{"compound": "Ba2YGaTe5", "space_group": "Cmc21", "method": "PBE", "a-axis lattice constant [angstrom]": 4.499, "cell length b [angstrom]": 20.554, "cell length c [angstrom]": 14.212, "expt.": "a = 4.441, b = 20.035, c = 14.053 Å (153 K, diffraction, on the paper's own axes)"}